{"compound": "Ba₂AlBiO₆", "space_group": "#225", "method": "r²SCAN0", "calculated min. direct gap [eV]": 2.534}
{"compound": "Cs₂TlVSe₄", "space_group": "#121", "system": "ε = -2.25% along [110], all other strain components zero", "method": "MACE-MPA-0+D3(BJ) (machine-learned potential)", "frequency of the lowest Γ-point optical mode (negative values denote imaginary frequencies) [cm⁻¹]": 28.48}
{"compound": "L10 MnNi", "space_group": "P4/mmm", "method": "r²SCAN", "near-Fermi-level density of states (DOS, window half-width ≈ 0.4 eV) [states/eV per atom]": 0.666, "highest zone-center phonon frequency of the computed cell [cm⁻¹]": 273.1, "maximum local spin moment [μB]": 3.740}
{"compound": "Sc₂TiCu₃", "space_group": "#65", "system": "using the Sc₂TiPd₃ cell parameters", "method": "HSE", "net spin moment [μB per atom]": 0.3}
{"compound": "ScPdAg", "space_group": "P63/mmc", "method": "SCAN", "near-Fermi-level density of states (DOS, window half-width ≈ 0.2 eV) [states/eV per atom]": 0.598}
{"compound": "ST12 Ge", "method": "GGA-PBEsol", "volume per atom [A^3/atom]": 20, "measured": "volume 20.45 Å³/atom (diffraction)"}
{"compound": "CdZnSi₂P₄", "space_group": "#82", "method": "SCAN+rVV10", "average electron effective mass [m₀]": 0.42}
{"compound": "Ni₃Sn", "space_group": "#194", "method": "GGA-PBEsol", "remark": "without LO-TO splitting", "highest-frequency Γ mode without LO–TO splitting [cm⁻¹]": 274}
{"compound": "Ta2Ni3Ir", "space_group": "R-3m", "method": "HSE", "elastic tensor component C44 [GPa]": 114.6, "polycrystalline Poisson's ratio ν (Hill average)": 0.319, "longitudinal wave velocity of the polycrystalline aggregate [km/s]": 5.193, "polycrystalline shear wave velocity [km/s]": 2.676, "Debye temperature Θ_D from the average sound velocity [K]": 375.6}
{"compound": "La₂Zn₂AsSbO₂", "space_group": "#99", "method": "MACE-MPA-0 (machine-learned potential)", "bulk elastic modulus [GPa]": 69}
{"compound": "ordered Sc₀.₅Al₀.₅N", "space_group": "#160", "system": "using the GaAlN₂ cell parameters", "method": "GGA-PBEsol", "average electron effective mass [m₀]": 1.12}
{"compound": "SrCu₂O₃", "space_group": "#65", "system": "under 10 GPa", "method": "SevenNet-l3i5 (machine-learned potential)", "volume per atom [A^3/atom]": 12}
{"compound": "ordered Ge₀.₇₅Si₀.₂₅", "space_group": "#51", "system": "(010) plane strained biaxially by +1.5%", "method": "r²SCAN", "length of lattice vector a [angstrom]": 4.029, "cell length b [angstrom]": 3.947, "lattice parameter c [angstrom]": 11.36, "calculated density [g cm⁻³]": 4.523, "mean distance to the closest neighbouring atom [angstrom]": 2.434, "minimum first-shell coordination distance d_min of Si [angstrom]": 2.419}
{"compound": "YNaSTe", "space_group": "R3m", "method": "r²SCAN", "frequency of the lowest Γ-point optical mode (negative values denote imaginary frequencies) [cm⁻¹]": 83.31}
{"compound": "CaInAlCl₆", "space_group": "#149", "method": "HISS", "elastic tensor component C44 [GPa]": 6.27, "highest zone-center phonon frequency of the computed cell [cm⁻¹]": 347.1, "polycrystalline Poisson's ratio ν (Hill average)": 0.338, "longitudinal wave velocity of the polycrystalline aggregate [km/s]": 3.332, "polycrystalline shear wave velocity [km/s]": 1.650, "Debye temperature Θ_D from the average sound velocity [K]": 177.9}
{"compound": "Cs₅H₃F₂", "space_group": "#12", "system": "(001) plane strained biaxially by +2.4%", "method": "r²SCAN+D4", "volume per atom [A^3/atom]": 30}
{"compound": "LuGaAl₂S₆", "space_group": "#160", "method": "r²SCAN+D3(BJ)-ATM", "calculated band gap [eV]": 1.7}
{"compound": "TiNbSe₄", "space_group": "#10", "method": "HSE06+D3(BJ)", "volume per atom [A^3/atom]": 20}
{"compound": "YCuP₂", "space_group": "#119", "method": "r²SCAN", "frequency of the lowest Γ-point optical mode (negative values denote imaginary frequencies) [cm⁻¹]": 49.93}
{"compound": "VPtGe", "space_group": "P21/m", "method": "r²SCAN+SOC", "near-Fermi-level density of states (DOS, window half-width ≈ 0.2 eV) [states/eV per atom]": 0.493}
{"compound": "Ta₄NbV₂", "space_group": "#65", "method": "r²SCAN", "mean nearest-neighbour (NN) distance of niobium for a coordination number of 4 [angstrom]": 2.504}
{"compound": "RbBaSrO₆I", "space_group": "#146", "method": "DFT-LDA", "calculated min. direct gap [eV]": 2.123}
{"compound": "ZnSnSe₃", "space_group": "#148", "method": "r²SCAN", "calculated density [g cm⁻³]": 5.429, "mean distance to the closest neighbouring atom [angstrom]": 2.453, "length of lattice vector a [angstrom]": 6.692, "lattice parameter c [angstrom]": 19.92, "mean distance between the selenium site and the 4 closest atoms [angstrom]": 2.880}
{"compound": "SrTiF₆", "space_group": "#166", "system": "(0001) plane strained biaxially by -0.75%", "method": "r²SCAN", "frequency of the lowest Γ-point optical mode (negative values denote imaginary frequencies) [cm⁻¹]": -55.94, "mean high-frequency relative permittivity": 2.533, "zero-frequency electronic refractive index (directional average)": 1.592, "n_e − n_o": 0.039}